compound; symmetry; method; remark; result; expt.
ordered In₀.₅Al₀.₅Sb; R3m; DFT (PBEsol); -; "crystallographic density Dx 5.018 g/cm^3; ⟨dNN⟩ 2.707 Å; a-axis lattice constant 4.484 Å; unit-cell edge length c 21.97 Å; shortest interatomic distance involving In 2.783 Å"; -
SnNbGe₂; P4̄m2; DFT (PBE); -; "crystallographic density Dx 5.262 g/cm^3; ⟨dNN⟩ 2.593 Å; a-axis lattice constant 4.287 Å; unit-cell edge length c 6.128 Å; avg. NN distance at the Nb site (4 neighbors) 2.549 Å"; -
WRe₃Se₃Te₅; P3m1; rev-vdW-DF2; -; "crystallographic density Dx 9.443 g/cm^3; ⟨dNN⟩ 2.640 Å; a-axis lattice constant 3.515 Å; unit-cell edge length c 26.59 Å; avg. NN distance at the Re site (6 neighbors) 2.619 Å"; -
Co₂Pt₅RuSi₈; Cm; DFT (PBEsol); -; "crystallographic density Dx 10.66 g/cm^3; ⟨dNN⟩ 2.336 Å; a-axis lattice constant 11.97 Å; b lattice parameter 6.871 Å; unit-cell edge length c 5.373 Å; conventional unit cell angle β 90.14 degrees"; -
Li5HfP3; C2/c; DFT (PBE); -; "crystallographic density Dx 3.202 g/cm^3; ⟨dNN⟩ 2.527 Å; a-axis lattice constant 13.26 Å; b lattice parameter 6.003 Å; unit-cell edge length c 8.416 Å; conventional unit cell angle β 108.6 degrees"; -
ordered Sc₀.₂₅Ga₀.₂₅Al₀.₅N; Pm; DFT (PBEsol); -; "crystallographic density Dx 4.024 g/cm^3; ⟨dNN⟩ 1.919 Å; a-axis lattice constant 5.142 Å; b lattice parameter 3.220 Å; unit-cell edge length c 5.600 Å; conventional unit cell angle β 90.19 degrees"; -
Ge₂N₂O; Cmc2₁; DFT (PBEsol); -; "crystallographic density Dx 4.539 g/cm^3; a-axis lattice constant 9.343 Å; b lattice parameter 5.783 Å; unit-cell edge length c 5.126 Å"; a = 9.312, b = 5.755, c = 5.105 Å (diffraction, on the paper's own axes)
bcc gallium; Im3̄m; DFT (PBE); doubtful; crystallographic density Dx 6.022 g/cm^3; Ga (complex, Cmce): density = 5.91 g/cm³ (298 K)
Ba2ZrHfO6; P4/mmm; DFT (PBEsol); -; "crystallographic density Dx 7.362 g/cm^3; ⟨dNN⟩ 2.249 Å; a-axis lattice constant 4.164 Å; unit-cell edge length c 8.330 Å; avg. NN distance at the Hf site (6 neighbors) 2.077 Å"; -
BaSi; Cmcm; DFT (PBE); -; "crystallographic density Dx 4.307 g/cm^3; ⟨dNN⟩ 2.959 Å; a-axis lattice constant 5.043 Å; b lattice parameter 12.19 Å; unit-cell edge length c 4.149 Å; avg. NN distance at the Ba site (15 neighbors) 3.835 Å"; density = 4.433 g/cm³ (X-ray), a = 5.028, b = 11.929, c = 4.131 Å (diffraction, on the paper's own axes)
CdMg₆Se₃Te₄; R3m; r2SCAN meta-GGA; -; "crystallographic density Dx 3.900 g/cm^3; ⟨dNN⟩ 2.673 Å; a-axis lattice constant 4.420 Å; unit-cell edge length c 75.92 Å; avg. NN distance at the Mg site (4 neighbors) 2.697 Å"; -
RuWCN; P6̄m2; DFT (PBEsol); -; "crystallographic density Dx 12.89 g/cm^3; ⟨dNN⟩ 2.141 Å; a-axis lattice constant 2.874 Å; unit-cell edge length c 11.20 Å; avg. NN distance at the W site (6 neighbors) 2.146 Å"; -